Task: estimate the HSE12s result for SrMgZnSi2 (space group I-4m2, #119).
Answer: calculated band gap 0.0 eV

Task: estimate the DFT-HSE06 result for GaAlN2 (space group R3m, #160) (at 2 gigapascals).
Answer: calculated band gap 4.2 eV

Task: estimate the DFT-HSE06 result for MoAgCu2 (space group Pmm2, #25).
Answer: calculated band gap 0.0 eV

Task: estimate the DFT-PBEsol result for TaNb2IrNi2 (space group I4/mmm, #139).
Answer: calculated band gap 0.0 eV

Task: estimate the DD-r2SCANH result for orthorhombic SiS2.
Answer: calculated band gap 4.8 eV

Task: estimate the DFT-HSE06 result for Sr2RuGa (space group R3m, #160) (at 4.5 gigapascals).
Answer: calculated band gap 0.0 eV

Q: What does BLYP give for YSeO (space group Cmce)?
A: The calculated band gap is 0.2 eV.

Task: estimate the r2SCANh result for Au2ZnSiTe4 (space group I-42m, #121).
Answer: calculated band gap 0.3 eV

Task: estimate the QSGW result for AgCN (space group R3m, #160).
Answer: calculated band gap 7.0 eV

Task: estimate the DFT-r2SCAN result for Sn7Si3 (space group R3m).
Answer: calculated band gap 0.0 eV

Q: What does r2SCAN+rVV10 give for Al2C (space group P-3m1) (on the lattice of Al2B)?
A: The calculated band gap is 0.0 eV.

Task: estimate the HISS+SOC result for AlGaTe2 (space group Cm, #8).
Answer: calculated band gap 2.1 eV

Task: estimate the DFT-HSE06 result for Ga4As3P (space group Amm2, #38).
Answer: calculated band gap 1.3 eV
In the lab, Ga4As3P (alloy, F-43m) shows a band gap of 1.72 eV (film, photoluminescence).

Task: estimate the DFT-HSE06 result for SrPb2SnO (space group P4/mmm, #123) (same cell size and shape as Ba2SrSnO).
Answer: calculated band gap 0.0 eV

Task: estimate the DFT-PBEsol result for WNbRuCu (space group P2/m, #10).
Answer: calculated band gap 0.0 eV

Task: estimate the GW (G0W0@PBE) result for Rb2SeBr4 (space group I4/mmm, #139) (+2% biaxial strain parallel to (110), zero out-of-plane strain).
Answer: calculated band gap 3.9 eV

Q: What does DFT-HSE06 give for Sn2PtS3Se3 (space group Cm, #8) ((001) plane strained biaxially by +2%)?
A: The calculated band gap is 1.4 eV.

Task: estimate the DFT-PBEsol result for Sr2PtAl (space group R3m, #160).
Answer: calculated band gap 0.0 eV

Q: What does DFT-HSE06 give for VMo3 (space group Immm, #71)?
A: The calculated band gap is 0.0 eV.

Q: What does HSE12 give for rutile SnO2 (space group P42/mnm)?
A: The calculated band gap is 3.4 eV.
As measured, it has a band gap of 3.5 eV (n-type electrode).

Task: estimate the r2SCAN+rVV10 result for Ba4Zr3PbO12 (space group Im-3m, #229) (+1.6% [111] uniaxial strain, lateral dimensions fixed).
Answer: calculated band gap 2.7 eV

Q: What does DFT-HSE06 give for HfZr3N4 (space group Pm-3m)?
A: The calculated band gap is 0.0 eV.

Q: What does DFT-PBEsol give for Ag3PO4 (space group P-3m1, #164) (+1% [11-20] uniaxial strain, lateral dimensions fixed) (remark: doubtful: the gap is so narrow that the bands may be crossed or inverted)?
A: The calculated band gap is 0.1 eV.

Q: What does DFT-r2SCAN give for CaCu2Zn3 (space group P6/mmm, #191)?
A: The calculated band gap is 0.0 eV.

Q: What does optB88-vdW give for Sr4GeTe5 (space group I4/mmm, #139)?
A: The calculated band gap is 1.1 eV.

Q: What does PBEsol+DMFT give for Sr2PdO4 (space group Cmmm)?
A: The calculated band gap is 1.6 eV.

Q: What does r2SCAN-L give for Ni2Al (space group Cmc21, #36) (at 5 gigapascals)?
A: The calculated band gap is 0.0 eV.

Task: estimate the SOGGA11-X result for Pb3SSeTe (space group P3m1).
Answer: calculated band gap 2.1 eV

Q: What does r2SCAN50 give for post-perovskite MgGeO3 (ε_[010] = +1.5%, uniaxial)?
A: The calculated band gap is 8.3 eV.
When unstrained MgGeO3 (Pbca) is measured, the optical gap is 5.68 eV (polycrystal, 295 K, diffuse reflectance).

Task: estimate the HSEsol result for Sc8Zr2ZnIn (space group I4/mmm, #139).
Answer: calculated band gap 0.0 eV

Task: estimate the DFT-r2SCAN result for LiZnSbO4 (space group I-4, #82).
Answer: calculated band gap 2.6 eV

Q: What does HISS give for MgCd3S2Se2 (space group R-3m, #166)?
A: The calculated band gap is 1.2 eV.